With PBEsol, we obtain for ordered W$_{0.5}$Mo$_{0.5}$N (P3m1) (+2.4% uniaxial strain parallel to [11$\bar{2}$0]) a mean transverse normal strain of -0.591 %.
Calculations on rock-salt holmium arsenide ((110) plane strained biaxially by -3%) with revTPSS (remark: not the ground state) yield a net magnetic moment μ of 1.95 μB/atom.
With r2SCAN, we obtain for Mn2WO6 (Cmce) a max. atomic spin moment m$_s$ of 3.940 μ_B.
Calculations on Sn4S3Se (Cmmm) (+0.75% biaxial strain in the (001) plane) with LDA yield an E$_{strained}$ − E$_{unstrained}$ of 0.984 meV atom⁻¹ and a mean in-plane stress σ$_∥$ (positive = tensile) of 0.876 GPa.
Calculations on M'-type yttrium tantalate ((010) plane strained biaxially by -1.2%) with PBEsol yield an E$_{strained}$ − E$_{unstrained}$ of 4.165 meV atom⁻¹ and a mean in-plane stress σ$_∥$ (positive = tensile) of -4.362 GPa.
Calculations on MgZnO2 (Pmn21) with LDA (remark: doubtful: it includes the strain energy of another functional's geometry) yield a heat of formation of -2.31 eV per atom.
Calculations on GaAl$_2$P$_3$ (P3m1) with mBJ+SOC yield a calculated minimum direct energy gap of 3.045 eV.
With PBEsol, we obtain for RhAl$_4$ (I4/m) (keeping the CoAl$_4$ lattice) a calculated band gap E$_g$ of 0.00 eV.
Calculations on Ni$_2$SeO (P4/mmm) (at 5 GPa) with PBEsol (remark: doubtful) yield a max. atomic spin moment m$_s$ of 0.000 μ_B.
Measurements on GeO2 (rutile-type, P42/mnm) find a highest zone-centre phonon of 873 cm⁻¹ (300 K, micro-Raman spectroscopy). Calculations on beta-quartz germanium dioxide with PBEsol (remark: without LO-TO splitting) yield a highest-frequency Γ mode without LO–TO splitting of 1004 cm⁻¹.
Calculations on PdPt$_2$ (P$\bar{3}$m1) with PET-OMat-S (machine-learned potential) yield a volume per atom of 15.5 Å3/atom.
In the lab, Hf0.5Ti0.5O2 (orthorhombic, Pbcn) shows a refractive index of 2.08 (film, at 550 nm, as deposited, XPS Hf:Ti 0.48:0.52). Calculations on ordered Hf$_{0.5}$Ti$_{0.5}$O$_2$ (Pmc2$_1$) with r2SCAN yield a wavenumber of the lowest-lying optical phonon at the Brillouin zone centre (negative if imaginary) of 27.34 cm⁻¹, a direction-averaged optical dielectric constant of 3.438 and a directionally averaged long-wavelength refractive index of 1.854.
With PBEsol, we obtain for CsHgBr$_3$ (Pm$\bar{3}$m) a longitudinal wave velocity of the polycrystalline aggregate of 2.753 km/s, a transverse acoustic velocity v$_T$ in polycrystalline form of 1.349 km/s and a Debye temperature Θ$_D$ from the average sound velocity of 139.0 K.
Calculations on Pb$_4$HgSe$_5$ (I4/mmm) with GFN1-xTB (tight binding) yield a bulk elastic modulus of 88 GPa.
With LDA, we obtain for ordered In$_{0.5}$Ga$_{0.5}$Sb (P3m1) (remark: without LO-TO splitting) a highest-frequency Γ mode without LO–TO splitting of 214 cm⁻¹.
With PBE+D3(BJ), we obtain for TaNbMo2S8 (Imm2) (-1% biaxial strain in the (010) plane) an E$_{strained}$ − E$_{unstrained}$ of 3.334 meV atom⁻¹ and a mean in-plane stress σ$_∥$ (positive = tensile) of -2.736 GPa.
Calculations on ordered In$_{0.875}$Al$_{0.125}$As (Pmm2) with WC yield a heat of formation of -0.24 eV per atom.
With MACE-MPA-0 (machine-learned potential), we obtain for Ni$_4$MnCu$_3$ (I4/mmm) a bulk elastic modulus of 159 GPa.
Calculations on ordered Ba$_{0.5}$Sr$_{0.5}$O (Imma) (P$\bar{1}$ ordered phase) with SevenNet-0 (machine-learned potential) yield a heat of formation of -2.62 eV per atom.
With Stillinger-Weber (force field), we obtain for Cd$_5$Zn$_5$S$_2$Te$_8$ (Cm) ((100) plane strained biaxially by +1%) an E$_{strained}$ − E$_{unstrained}$ of 1.741 meV atom⁻¹ and a mean in-plane stress σ$_∥$ (positive = tensile) of 0.946 GPa.
With MACE-MPA-0 (machine-learned potential), we obtain for Ni$_2$AgSn (Fm$\bar{3}$m) (remark: without LO-TO splitting) a highest-frequency Γ mode without LO–TO splitting of 166 cm⁻¹.
In the lab, BN (hexagonal (h-BN), P63/mmc) shows a smallest direct gap of 6.45 eV (film, doped, 300 K, photocurrent excitation spectroscopy). Calculations on cubic boron nitride (at 3 GPa) with MS2 yield a calculated minimum direct energy gap of 9.871 eV.
Experimentally, InAs (P63mc) has a highest zone-centre phonon of 217.2 cm⁻¹ (nanostructure, 78 K, Raman scattering). With GFN1-xTB (tight binding), we obtain for wurtzite indium arsenide (P6$_3$mc) (remark: without LO-TO splitting) a highest-frequency Γ mode without LO–TO splitting of 232 cm⁻¹.
Experiment gives unstrained SrTiO3 (Pm-3m) a volume of 11.85 Å³/atom (diffraction). Calculations on cubic SrTiO3 (Pm-3m) (-0.8% uniaxial strain along [111]) with PBEsol yield a volume per atom of 11.8 Å3/atom.